Formula & Symmetry & System & Theory & Remark & Result & measured \\
\hline
KTlS2 & P-6m2 & - & PBEsol+D3(BJ) & doubtful & hole mass (harmonic mean over directions) 1.156 m_e & - \\
AsCsP2Zn4 & P4/mmm, #123 & - & DFT-HSE06 & - & calculated smallest direct gap 0.866 eV & - \\
Hf4RhZn & P4/mmm, #123 & - & PBEsol+DMFT & - & largest lasting moment of a d shell in the paramagnet 0.064 μB; largest instantaneous moment of a d shell 1.219 μB; mass enhancement of the quasiparticles 1.023 & - \\
cadmium diarsenide (CdAs2) & I4_122, #98 & -2.4% [110] uniaxial strain & DFT-HSE06 & - & calculated smallest direct gap 1.441 eV & - \\
Ga3MoSc2 & R-3m, #166 & - & DFT-HSE06 & - & elastic constant C33 250.9 GPa; elastic constant C44 83.97 GPa; highest zone-centre vibration of the computed cell 323.5 cm⁻¹; Poisson's ratio (Hill average) 0.248; longitudinal speed of sound in a polycrystal 5.859 km/s; transverse speed of sound in a polycrystal 3.392 km/s & - \\
NaBTiO4 & I-4 & - & SCAN & doubtful & hole mass (harmonic mean over directions) 3.652 m_e & - \\
AlIr7 & Fm-3m, #225 & - & optB86b-vdW & - & bulk modulus 333 GPa & - \\
Au2PRbS4 & I222, #23 & - & DFT-HSE06 & - & calculated smallest direct gap 2.978 eV & - \\
MnGa2Se4 & I-4 & -3.6% biaxial strain in the (001) plane, other dimensions held & mBJ & - & calculated band gap 1.72 eV & unstrained MnGa2Se4 (defective chalcopyrite, I-4): band gap = 2.67 eV (single crystal, 0 K, temperature-dependent optical absorption) \\
Au2PdSn & R3m, #160 & - & DFT-r2SCAN & - & density of states within about 0.2 eV of the Fermi level 0.390 states/eV per atom; mean Fermi velocity 8.521 10⁵ m/s; Drude plasma energy (mean over directions) 6.506 eV; Drude plasma energy (in the basal plane) 6.384 eV; Drude plasma energy (along c) 6.744 eV; resistivity times mean free path, ρλ (mean over directions) 10.93 10⁻¹⁶ Ω m² & - \\
CdHgSSe3Zn2 & Cm, #8 & biaxially strained by +1.5% in the (001) plane & AM05 & - & calculated smallest direct gap 0.384 eV & - \\
Sc3Al3PNO6 & Cm & - & MACE-MPA-0 (machine-learned potential) & doubtful: the cell and its end members may not have kept one structure & energy of mixing from Sc3Al3N2O6 and Sc3Al3P2O6 in the C2/m structure 12.86 meV/atom & - \\
FeMn2Ti3 & P4/mmm, #123 & - & PBEsol+SOC & - & calculated band gap 0.00 eV & - \\
CdCN2 & R-3m & +1.6% biaxial strain in the (11-20) plane & DFT-PBEsol & - & energy relative to the unstrained cell 3.858 meV/atom; mean in-plane stress, positive in tension 3.020 GPa & - \\
PtRh & P4/mmm, #123 & - & vdW-DF-cx & - & volume 14.5 Å³ per atom & - \\
MgMoS4 & P2/c, #13 & - & TM & - & calculated band gap 0.00 eV & - \\
AlBN2 & Pmn2_1, #31 & under 8 GPa & PET-OMat-S (machine-learned potential) & - & mean lattice thermal conductivity at 300 K 79.22 W/(m K); mean lattice thermal conductivity at 300 K with a single isotope of each element 81.07 W/(m K) & - \\
TiZn2 & P-62m, #189 & - & SevenNet-0 (machine-learned potential) & - & shear modulus (Hill average) 31.61 GPa; Young's modulus (Hill average) 86.20 GPa; elastic constant C11 154.7 GPa; elastic constant C12 94.76 GPa; elastic constant C13 84.69 GPa; elastic constant C33 122.7 GPa & - \\
O3PbW & Pm-3m, #221 & - & DFT-r2SCAN & without LO-TO splitting & top optical phonon 569 cm⁻¹ & - \\
BeMg6Se3Te4 & R3m, #160 & - & PET-MAD-S 1.6 (machine-learned potential) & - & volume 28.9 Å³ per atom & - \\
YRhTe & F-43m & - & DFT-PBEsol & without LO-TO splitting & top optical phonon 188 cm⁻¹ & - \\
Ru4Ni2Al3Ga3 & I4/mmm & - & DFT-PBEsol & - & longitudinal speed of sound in a polycrystal 6.191 km/s; transverse speed of sound in a polycrystal 3.365 km/s; elastic Debye temperature 477.6 K & - \\
CdMgSSe & R3m & +1.5% biaxial strain in the (0001) plane, other dimensions held & DFT-PBEsol & without LO-TO splitting & top optical phonon 345 cm⁻¹ & - \\
AlGaLiZn2 & I-4m2, #119 & - & vdW-DF-C09 & without LO-TO splitting & top optical phonon 290 cm⁻¹ & - \\